SevenNet-l3i5+D3(BJ) (machine-learned potential) gives As2SSe2 [R-3m] (-2.25% biaxial strain in the (0001) plane) an energy difference ΔE with respect to the unstrained lattice of 6.096 meV atom⁻¹ and an average of the two in-plane principal stresses (tension taken as positive) of -1.689 GPa.

GGA-PBEsol gives Sc$_{2}$TiN [Immm, no. 71] a mean atomic volume of 16.5 Å^3/atom.

MEAM (force field) predicts that CsCl-type PdCu (at 16 GPa) has a mean atomic volume of 11.8 Å^3/atom. Experimentally, PdCu (Pm-3m) at ambient pressure has a volume of 13.34 Å³/atom (diffraction).

WC gives Sb3Te2 [R-3m] (remark: doubtful: it relaxed to a cell whose proportions differ from the given one's by over 8%; without LO-TO splitting) a highest Γ-point phonon frequency of 152 1/cm.

r²SCAN gives RbLiCdS$_{2}$ [P3m1, no. 156] a calculated direct gap E$_{g}$,dir of 2.038 eV.

HSE gives ScGaWO6 [P-31c] (on the lattice of ScInWO6) a softest optical mode frequency at q = 0 (negative if unstable) of -125.0 1/cm.

PET-OMat-S (machine-learned potential) predicts that BaAu$_{2}$Ga$_{2}$ [I4/mmm, no. 139] has a softest optical mode frequency at q = 0 (negative if unstable) of 53.22 1/cm.

GGA-PBEsol predicts that V2W2CN [I-4m2] has an elastic stiffness c33 of 415.6 GPa, an elastic stiffness c44 of 145.3 GPa, a directionally averaged bare plasma frequency of 4.416 eV, a bare in-plane plasma frequency ω$_{p}$,ab of 4.483 eV, an intraband plasma frequency ω$_{p}$ (E ∥ c) of 4.279 eV and a direction-averaged ρλ of 10.78 10⁻¹⁶ Ω m².